When trigonal Mo₂RhS₂Se₄ in P3m1 is calculated with rVV10, the V/N is 21 Å3/atom.

When rhombohedral Y₂BiSbO₆ in R3 is calculated with PET-OMAD-S+D3(BJ) (machine-learned potential), the V/N is 15 Å3/atom.

When cubic Mg₂RuH₆ in Fm-3m (under 12 GPa) is calculated with PET-OMat-S (machine-learned potential), the V/N is 7 Å3/atom.

We ran WC on orthorhombic MgHF in Pmn2₁ and found that its V/N is 11 Å3/atom.

When Y2Fe2In in Cmmm (-0.8% biaxial strain in the (010) plane) is calculated with r2SCAN+rVV10, the V/N is 20 Å3/atom.

When tetragonal SiGe₇ in P-4m2 (under 3 GPa) is calculated with GFN1-xTB (tight binding), the V/N is 23 Å3/atom.

We ran DFT (PBEsol) on orthorhombic MoNiAg₂Al₆ in Amm2 and found that its V/N is 15 Å3/atom.

We ran DFT (PBEsol) on hexagonal SrAuAs in P-6m2 ((0001) plane strained biaxially by +2.4%) and found that its V/N is 25 Å3/atom.

Experimentally, Ag3P11 (Cm) has a volume of 20.31 Å³/atom (diffraction). When Ag3P11 in Cm is calculated with PET-OMAD-S (machine-learned potential), the V/N is 20 Å3/atom.

We ran DFT (PBEsol) on Sc2Pt11AuIn2 in I4/mmm and found that its V/N is 16 Å3/atom.

Measurements on CClN (Pmmn) at ambient pressure find a volume of 21.63 Å³/atom (diffraction). When CClN in I4mm (at 4 GPa) is calculated with PET-OMat-S+D3(BJ) (machine-learned potential), the V/N is 18 Å3/atom.

We ran MS-B86bl on tetragonal Fe₂ZnSi in P4/mmm and found that its V/N is 11 Å3/atom.